First-principles data

With PBE, we obtain for BaCaRe2H18 (space group P-3m1) a bulk modulus of 35 GPa.
With PET-OMat-S (machine-learned potential), we obtain for a neutral W vacancy (next to 1 Ge and 9 Si) in W4Ge3Si5 (space group Amm2) (24-atom cell, from the pure elements) a formation energy of 3.34 eV.
Calculations on the (11-20) surface plane of WC-type VN (space group P-6m2) (d_slab = 8.1 Å) with WC (remark: doubtful: it includes the strain energy of another functional's geometry) yield a surface energy of 3.82 J/m².
Calculations on α-PtO2 (space group P-3m1) with r²SCAN+D3(BJ) yield a hole mass (harmonic mean over directions) of 2.328 m_e.
With PBE+D3(BJ), we obtain for gallium incorporated on the silicon sublattice (GaSi) in SiSSe (space group P3m1) (1 of 9 replaced) a lattice constant a of 3.369 Å, a lattice constant c of 5.943 Å, a mean distance from the doped site to its 6 nearest neighbours of 2.494 Å and a change in volume per atom of 1.043 %.
Calculations on ordered HfMo0.5W0.5O5 (space group Cm) with PBE (remark: doubtful: it includes the strain energy of another functional's geometry) yield an energy of mixing from HfWO5 and HfMoO5 in the Pm structure of 1.430 meV/atom.
Calculations on Hg2TiSe4 (space group C2) with PBEsol yield a volume of 26.6 Å³ per atom.
With PBEsol, we obtain for a (11-20) film of GaAlAs2 (about 8 Å thick ({110} on the underlying cubic axes), with P for the outermost As) a mean distance to the nearest neighbour of 2.375 Å, a height between the outermost atoms of 6.229 Å and a distance from a replaced site to the nearest atom of the rest of the film of 2.353 Å.
With PBE, we obtain for vanadium incorporated on the niobium sublattice in TaNbC (space group P3m1) (doped with 11.1% vanadium) a density of states within about 0.4 eV of the Fermi level of 0.386 states/eV per atom.
With LDA, we obtain for an ultrathin sheet of 3R-MoSSe (space group R3m) (number of layers: 4) (remark: doubtful) a work function of 3.68 eV.
With HSE06@PBE, we obtain for wurtzite Si0.5Ge0.5 a calculated widest gap near the Fermi level of 1.004 eV and a calculated gap between filled and empty levels of 1.004 eV. Measurements on Si0.5Ge0.5 (alloy, amorphous) find an optical gap of 1.43 eV (film, hydrogenated a-Si,Ge:H, about 50 at.% Ge, magnetron sputtered, Tauc plot).
Calculations on the (100) surface plane of ordered TaAs0.5P0.5 (space group Imm2) (d_slab = 5.0 Å) with PBEsol yield a work function of 4.74 eV.
Calculations on a neutral Ti-on-Si antisite in TiSi (space group Cmmm) (32-atom cell, Si-rich) with LDA (remark: doubtful: it includes the strain energy of another functional's geometry) yield a formation energy of 1.54 eV.
With r2SCAN, we obtain for copper incorporated on the gold sublattice (CuAu) (next to 2 Ag and 10 Au) in AgAu7 (space group Fm-3m) (1 of 28 replaced) a density of states within about 0.4 eV of the Fermi level of 0.267 states/eV per atom.
With PBE, we obtain for ordered PdGe0.5Si0.5 (space group Pmc21) (remark: without LO-TO splitting) a highest zone-center phonon frequency of 334 cm⁻¹.
Calculations on PbGeO3 (space group C2/m) with PBEsol (remark: without LO-TO splitting) yield a highest zone-center phonon frequency of 697 cm⁻¹.
Calculations on ordered Zr0.5Ti0.5Si2 (space group Amm2) with optB88-vdW yield a density of states within about 0.4 eV of the Fermi level of 0.277 states/eV per atom.
With PBE+D3(BJ), we obtain for beta-AuSe a lattice constant a of 7.779 Å, a lattice constant b of 3.745 Å and a lattice constant c of 6.488 Å. In the lab, AuSe (C2/m) shows a = 8.363 Å (powder X-ray diffraction, on the paper's own axes).
Calculations on WPdSi (space group P-62m) with PBEsol yield a density of states within about 0.4 eV of the Fermi level of 0.632 states/eV per atom.
With PBE0@PBE, we obtain for the (100) surface plane of Na4ZrCO6 (space group C2) (d_slab = 14.0 Å) an electron affinity of 0.99 eV.
Calculations on La2PI2 (space group P-3m1) with PBE+D3(BJ) yield a density of states within about 0.2 eV of the Fermi level of 0.363 states/eV per atom.
Calculations on an ultrathin sheet of TaWMoS6 (space group Cm) (1L) with r²SCAN+rVV10 yield a density of states within about 0.2 eV of the Fermi level of 0.284 states/eV per atom.
With r2SCAN, we obtain for the (0001) surface plane of phenacite-type Ge3N4 (d_slab = 7.7 Å) an electron affinity of 4.97 eV.
Calculations on Si substituting for Ga in InGaSe2 (space group P-6m2) (1 in 8) with MACE-MPA-0+D3(BJ) (machine-learned potential) yield a substitution energy of 0.85 eV.
With r2SCAN, we obtain for TaReS2Te2 (space group Imm2) a calculated band gap of 0.00 eV.
Calculations on WZ InAs with PBEsol yield a volume of 28.2 Å³ per atom. Measurements on InAs (F-43m) find a volume of 27.79 Å³/atom (diffraction).
Calculations on β-Ga2O3 (space group C2/m) with PBE yield a volume of 11.0 Å³ per atom. In the lab, it shows a volume of 10.44 Å³/atom (273 K, diffraction).
With PET-MAD-S 1.6 (machine-learned potential), we obtain for NbWCN (space group P3m1) a volume of 10.8 Å³ per atom.
Calculations on a neutral N vacancy (site 2 of 4) in Sn2Ge3SiN8 (space group C2) (28-atom cell) with PBE yield a mean outward shift of the defect site's first shell of neighbours of -0.114 Å and a largest shift of a host atom of 0.333 Å.
With r2SCAN, we obtain for a (10-10) surface slab of TiS (~8 Å thick) a work function of 3.87 eV.
With rev-vdW-DF2, we obtain for a sheet of CdH2O2 (space group P-3m1) (4 layers) a mean electron effective mass of 0.29 electron masses.
With GFN1-xTB (tight binding), we obtain for SiSn (space group P-6m2) a highest zone-centre vibration of the computed cell of 476.5 cm⁻¹.